{"formula": "Mg3Sc2Fe", "sg": "P4/mmm", "xc": "PBEsol", "average volume per atom [Å³ per atom]": 19.9}
{"formula": "orthorhombic SnSi7", "sg": "Amm2", "case": "+1.5% uniaxial strain along [001]", "xc": "r2SCAN", "longest center-to-vertex distance in the Si coordination polyhedron [angstrom]": 2.540, "strain averaged over the two transverse directions [%]": -0.397}
{"formula": "trigonal C7Ge4Si", "sg": "P3m1", "xc": "r2SCAN+SOC", "average DOS within approximately ±0.4 eV of the Fermi level [states/eV per atom]": 0.102}
{"formula": "orthorhombic ScAlN2", "sg": "Pmc21", "case": "+1.5% uniaxial strain along [010], other dimensions held", "xc": "PBEsol", "mean nearest-neighbour distance [angstrom]": 1.950, "minimum distance from Al to its nearest neighbors [angstrom]": 1.884}
{"formula": "rhombohedral SrLi6F8", "sg": "R-3", "xc": "PBEsol", "incompressibility [GPa]": 58}
{"formula": "AlGa3As2Sb2", "sg": "C2", "xc": "HSE06", "crystal density [g/cm³]": 5.059, "mean nearest-neighbour distance [angstrom]": 2.518, "cell length a [angstrom]": 13.19, "lattice parameter b [angstrom]": 5.920, "c-axis length [angstrom]": 5.918, "angle between the a and c axes of the conventional cell [degrees]": 116.6}
{"formula": "trigonal Ga2AlSb3", "sg": "P3m1", "xc": "GLLB-SC", "computed minimum direct band gap [eV]": 0.377}
{"formula": "tetragonal SrScIn", "sg": "P4/nmm", "xc": "PET-OMAD-S (machine-learned potential)", "C44 [GPa]": 15.73, "Poisson's ratio from the Hill-averaged bulk and shear moduli": 0.276, "longitudinal acoustic velocity (polycrystalline average) [km s⁻¹]": 3.605, "transverse wave speed c_T in a polycrystalline solid [km s⁻¹]": 2.004, "elastic Debye temperature θ_D [K]": 211.5}
{"formula": "D022 TaNi3", "sg": "I4/mmm", "case": "+2.4% biaxial strain in the (100) plane, other dimensions held", "xc": "r2SCAN", "average DOS within approximately ±0.2 eV of the Fermi level [states/eV per atom]": 0.385, "average v_F [10⁵ m/s]": 4.343, "E_strain [meV atom⁻¹]": 21.32, "average in-plane stress (σ_xx + σ_yy)/2 (tensile > 0) [GPa]": 11.15}
{"formula": "tetragonal Ba2Ca2As2O", "sg": "I4/mmm", "xc": "HSE06", "computed energy gap [eV]": 1.12}
{"formula": "tetragonal MgPd5P", "sg": "P4/mmm", "xc": "optB86b-vdW", "average DOS within approximately ±0.2 eV of the Fermi level [states/eV per atom]": 0.349}
{"formula": "hexagonal diamond silicon", "xc": "modified Tersoff (force field)", "average volume per atom [Å³ per atom]": 20.1, "measured": "Si (Fd-3m): volume 20.02 Å³/atom (300 K, diffraction)"}